DFT (PBE) predicts that a (11-20)-oriented surface of vanadium niobium carbide (VNbC2) (space group P-6m2) (8.8 Å thin film) (remark: doubtful: it includes the strain energy of another functional's geometry) has a surface energy per unit area of 2.41 J/m².
PET-OMat-S (machine-learned potential) gives a (10-11)-oriented intermetallic RhPd surface (space group R-3m) (4.7 Å thin film) a surface energy per unit area of 1.75 J/m².
HSE06 hybrid DFT predicts that Rb2ZnNiCl6 (space group P-3m1) has a maximum local spin moment of 1.594 μ_B.
DFT (PBEsol) gives a (111)-oriented fluorite-type AuIn2 surface (15.1 Å thin film) a surface energy per unit area of 0.66 J/m².
PBE+D3(BJ) predicts that Li3GaIn2O6 (space group C2/m) has a calculated energy gap of 2.68 eV.
DFT (PBEsol) predicts that indium aluminum arsenide (In6AlAs7) (space group I-4m2) has a lattice constant a of 4.266 angstrom and a unit cell dimension c of 42.08 angstrom.
DFT-LDA predicts that the neutral selenium vacancy in WVS2Se2 (space group P-6m2) (24-atom simulation cell) has a total spin magnetic moment of the cell of 0.009 μ_B, a maximum local spin moment of 0.002 μ_B and a spin polarisation near the Fermi level of -13.95 %.
DFT (PBEsol) gives the (11-20) surface of InGa4P5 (space group R3m) (7.8 Å film) a surface energy per unit area of 0.78 J/m².
DFT (PBE) predicts that low cristobalite (SiO2) has a volume of 13.5 Å3/atom. When it is measured, the volume is 14.27 Å³/atom (296 K, diffraction).
DFT (PBE) gives a (101)-oriented surface of cesium manganese phosphide (CsMn2P2) (space group I4/mmm) (11.1 Å thin film) a net spin moment of 0.91 Bohr magnetons per atom.
PET-OMat-S (machine-learned potential) predicts that a (100)-oriented C54 TiSi2 surface (space group Fddd) (3.6 Å thin film) has a surface energy per unit area of 1.88 J/m².
DFT (PBE) gives yttrium replacing neodymium in lanthanum neodymium hydride (LaNdH6) (space group R-3m) (1 out of 4) a lattice constant a of 3.848 angstrom, a unit cell dimension c of 18.86 angstrom, an average distance from the dopant site to its 8 nearest neighbors of 2.266 angstrom and a change in cell volume per atom of -1.328 %.
DFT (PBE) gives RbAuI2Br (space group P-1) (remark: doubtful: the gap is so narrow that the bands may be inverted) a m_e* of 0.12 m_0.
DFT (PBE) predicts that magnesium cadmium zinc oxide (MgCd2Zn3O6) (space group P3m1) has a calculated widest band gap in the vicinity of the Fermi level of 0.318 eV and a calculated HOMO-LUMO gap of 0.318 eV.
PBE+D3(BJ) gives lanthanum aluminum gallium oxide (La4AlGa3O12) (space group R-3) (remark: doubtful: it includes the strain energy of another functional's geometry) an excess enthalpy over a mechanical mixture of R-3c LaGaO3 and R-3c LaAlO3 of 4.246 meV atom⁻¹.
r2SCAN meta-GGA gives a (0001)-oriented surface of niobium sulfide (Nb3S4) (space group P63/m) (5.0 Å thin film) an electron work function of 4.29 eV.
DFT (PBEsol) predicts that tantalum manganese antimonide (Ta3Mn3Sb2) (space group Pmm2) has a net spin moment of 0.69 Bohr magnetons per atom.
DFT (PBE) predicts that a (100)-oriented surface of umangite (Cu3Se2) (12.5 Å thin film) has a D(E) averaged from about 0.2 eV below to about 0.2 eV above E_F of 0.688 states/eV per atom.
DFT (PBEsol) gives a (10-10)-oriented Sn3STe2 surface (space group P-3m1) (7.5 Å thin film) an average distance from each atom to its closest neighbor of 2.800 angstrom, a film thickness measured between the outermost atomic centers of 7.244 angstrom and a shortest interatomic distance of 2.674 angstrom.
DFT-LDA predicts that the neutral germanium vacancy (site 1 of 2) in Ge2SbGaTe5 (space group P3m1) (36-atom cell, chemical potentials of the pure elements) (remark: doubtful: it includes the strain energy of another functional's geometry) has a defect formation energy of 1.08 eV.
DFT-LDA gives cobalt nickel silicide (Co2NiSi6) (space group I4/mmm) (remark: doubtful: it includes the strain energy of another functional's geometry) a formation energy of -0.56 eV atom⁻¹.
PET-MAD-S 1.6 (machine-learned potential) predicts that InGa2Al2As5 (space group R3m) has a lowest zone-center optical phonon frequency (negative if imaginary) of 40.63 cm⁻¹.
PBE+D3(BJ) gives a sheet of 3R-NbSe2 (space group R3m) (2 layers) (remark: doubtful: the result may have an error that comes from the set-up or the analysis) an electron work function of 5.54 eV. In the lab, NbSe2 (P63/mmc) shows a work function of 5.9 eV.
r2SCAN meta-GGA gives a (11-20)-oriented surface of yttrium aluminum oxide (YAlO3) (space group R-3c) (7.9 Å thin film) an ionization energy of 6.72 eV.